Calculated properties

| compound | space group | theory | remark | result | measured |
|---|---|---|---|---|---|
| NbPtCu4 | F-43m | r2SCAN | - | lowest optical phonon at the zone centre (negative if imaginary) 102.2 cm⁻¹ | - |
| Li2TaNb5O16 | P1 | r²SCAN+D3(BJ) | doubtful: it includes the strain energy of another functional's geometry | formation energy -2.91 eV/atom | - |
| In4Al2NAs5 | Pm | r²SCAN+D4 | - | calculated band gap 0.00 eV | - |
| CdMg3Te4 | R3m | HSE06 | - | calculated smallest direct gap 2.474 eV | CdMg3Te4 (alloy, F-43m): band gap = 2.8 eV (film) |
| CSn3 | P3m1 | HISS | - | density of states within about 0.4 eV of the Fermi level 0.280 states/eV per atom | - |
| Mg2ScPd | F-43m | r²SCAN+SOC | - | volume 18.8 Å³/atom | - |
| CaAgSI | R-3m | rVV10 | - | lowest optical phonon at the zone centre (negative if imaginary) 32.71 cm⁻¹ | - |
| Rb2AuBr | P4/mmm | r2SCAN | - | hole mass (harmonic mean over directions) 0.451 m_e | - |